hexagonal Al3ScC3 [#194], uniaxial [0001] strain of +1% by PBEsol => V/N 11.6 Å^3/atom [expt.: unstrained Al3ScC3 (P63/mmc): volume = 11.68 Å³/atom (diffraction)]
monoclinic Bi4AsO4Br [#12] by LDA => calculated band gap 0.00 eV
tetragonal TiHfPb2O6 [#123], under 4 GPa by WC => V/N 12.9 Å^3/atom
cubic SnHgNb6 [#200] by MACE-MPA-0 (machine-learned potential) => heat of formation -0.04 eV atom⁻¹
trigonal PbSi3C2Ge2 [#156], under 6 GPa by PBEsol => mean density of states in a window of roughly ±0.2 eV centred on E_F 0.180 states/eV per atom
trigonal Ti3Sr2BaO9 [#164] by HSE06 => calculated min. direct gap 3.481 eV
LiAuTe [Fddd], -1.5% uniaxial strain along [010] by LDA => calculated min. direct gap 1.718 eV
tetragonal Ir2CaAs2 [#139] by r2SCAN => density 9.973 g/cm³, mean nearest-neighbour distance 2.616 Å, cell length a 4.040 Å, lattice parameter c 11.72 Å, average of the 4 shortest interatomic distances from the Ir site 2.461 Å
hexagonal BN [#187], uniaxial [11-20] strain of +1% by rev-vdW-DF2 => lattice parameter c 6.478 Å, density 2.313 g/cm³, mean nearest-neighbour distance 1.450 Å, distance from nitrogen to the closest atom in its first coordination shell 1.450 Å, distance from nitrogen to the furthest atom in its first coordination sphere 1.458 Å, ⟨ε_⊥⟩ -0.114 % [expt.: unstrained BN (phase not stated): density = 2.27 g/cm³ (theoretical full density, non-cubic form); unstrained BN (α, hexagonal, P-6m2): a = 2.504, c = 6.661 Å]
cubic In3Li [#221] by PBE (remark: doubtful) => mean density of states in a window of roughly ±0.2 eV centred on E_F 0.487 states/eV per atom, mean Fermi velocity ⟨v_F⟩ 10.09 10⁵ m/s
half-Heusler BiCoZr, uniaxial [001] strain of -1% by MACE-MPA-0 (machine-learned potential) => V/N 19.9 Å^3/atom
orthorhombic AgAuNi2 [#25], -3% [100] uniaxial strain, lateral dimensions fixed by PBEsol (remark: doubtful) => mean density of states in a window of roughly ±0.2 eV centred on E_F 1.135 states/eV per atom, spin polarisation in the vicinity of the Fermi level -52.17 %
gamma-TiH [#131] by revTPSS => calculated band gap 0.00 eV
tetragonal Ni3CoSi8 [#123], biaxial ε_∥ = +1%, (001) plane by GFN1-xTB (tight binding) => strain energy per atom 0.773 meV atom⁻¹, average of the two in-plane principal stresses (tension taken as positive) 0.854 GPa
MnP-type WP, uniaxial [100] strain of -0.5% by PBE => cell length a 5.725 Å, b 3.272 Å, lattice parameter c 6.264 Å, density 12.16 g/cm³, mean nearest-neighbour distance 2.471 Å, distance from tungsten to the closest atom in its first coordination shell 2.471 Å [expt.: WP (MnP-type orthorhombic, Pnma): a = 5.722, b = 3.243, c = 6.211 Å (300 K, Pnma setting, powder X-ray diffraction, on the paper's own axes); unstrained WP (MnP-type, Pnma): density = 12.3 g/cm³]
cubic Si5Ge3 [#215], under 1.5 GPa by PBE+D2 => wavenumber of the lowest-lying optical phonon at the Brillouin zone centre (negative if imaginary) 90.11 cm^-1